DFT results

When rhombohedral NbKO₃ (R3m) is calculated with PBEsol, the volume is 13 Å³/atom. In experiments on NbKO3 (P4mm), the volume is 12.98 Å³/atom (diffraction).
We ran PET-MAD-S 1.6+D3(BJ) (machine-learned potential) on rhombohedral SbI₃ (R3̄) (at 8 GPa) and found that its volume is 32 Å³/atom. Measurements on SbI3 (R-3) at ambient pressure find a volume of 42.20 Å³/atom (diffraction).
When tetragonal ordered SrSn₀.₅Ge₀.₅F₄ (P4mm) is calculated with rVV10, the volume is 15 Å³/atom.
When Na6SbBi (P-6m2) (+1% uniaxial strain along [0001]) is calculated with PBEsol, the volume is 30 Å³/atom.